compound  space group  system  functional  remark  result  expt.
YB₆  Pm3̄m  +2.25% (111) biaxial strain  GGA-PBEsol  -  N(E) within ~0.2 eV of EF 0.121 states/eV per atom; E_strained − E_unstrained 5.195 meV atom⁻¹; direction-averaged in-plane stress σip (positive for tension) 4.118 GPa  -
ordered Sn₀.₅Ge₀.₅  Pmma  at 6 GPa  GGA-PBEsol  doubtful  N(E) within ~0.2 eV of EF 0.067 states/eV per atom  -
Sn₆Mn₆Mg  P6/mmm  -  GGA-PBEsol  -  V/N 16.8 Å³ per atom  -
Ni₆ScC₂Te₂  Pm  +2.4% biaxial strain in (100), no Poisson relaxation  GGA-PBEsol  -  N(E) within ~0.4 eV of EF 0.572 states/eV per atom; E_strained − E_unstrained 8.401 meV atom⁻¹; direction-averaged in-plane stress σip (positive for tension) 3.670 GPa  -
B-Nb₂O₅  -  -  GGA-PBEsol  -  V/N 12.0 Å³ per atom  volume = 11.91 Å³/atom (diffraction)
AlCoRhTi  Pmmm  -  GGA-PBEsol  -  lattice parameter a 2.980 Å; unit-cell edge length b 4.140 Å; c 4.209 Å; calculated density 7.568 g/cc; mean nearest-neighbor separation 2.550 Å  -
ordered In₀.₂₅Al₀.₇₅P₀.₅As₀.₅  R3m  -2.25% (0001) biaxial strain  GGA-PBEsol  -  electron effective mass 0.32 mₑ  -
CuInI4  P2/m  -  r2SCAN+D4  -  formation energy -0.64 eV atom⁻¹  -
Ge₃C  P3m1  -  DFT-LDA  -  formation energy 0.59 eV atom⁻¹  -
NaCl-type BiLa  -  at the lattice parameters of LaSb  GGA-PBEsol  -  B0 66 GPa  BiLa (rock salt (B1), Fm-3m): bulk modulus = 52 GPa (powder, high-pressure synchrotron XRD)
ordered W₀.₅Mo₀.₅SSe  P6̄m2  at 8 GPa  PBE+D3(BJ)  -  lowest zone-centre optic mode frequency (negative when imaginary) 52.09 cm⁻¹  -
ordered Hf₀.₅Ti₀.₅TaSi₂  Pmmm  at 5 GPa  GGA-PBEsol  -  V/N 15.0 Å³ per atom  -